r2SCAN gives V2CAs (P63/mmc) a volume of 11.8 Å³/atom. SevenNet-0 (machine-learned potential) gives monoclinic Sc2TaNbO8 (P2, No. 3) a volume of 12.0 Å³/atom. rigid-ion Morse (force field) predicts that TiO2 (P42/nmc) (remark: doubtful: it relaxed to a cell whose proportions differ from the given one's by over 8%) has a volume of 11.5 Å³/atom. In the lab, TiO2 (P42/mnm) shows a volume of 10.41 Å³/atom (diffraction). PBE+D3(BJ) gives monoclinic Sb8Se5S7 (Pm, No. 6) a volume of 24.7 Å³/atom. PBEsol gives monoclinic GeSiO4 (C2, No. 5) a volume of 15.8 Å³/atom. rigid-ion Morse (force field) predicts that monoclinic Sn3Si2GeO12 (P2, No. 3) has a volume of 17.2 Å³/atom. PBEsol predicts that LuSc5Ta2O14 (C2) has a volume of 11.6 Å³/atom. LDA predicts that ScGeBiTe4 (R3m) has a volume of 29.3 Å³/atom.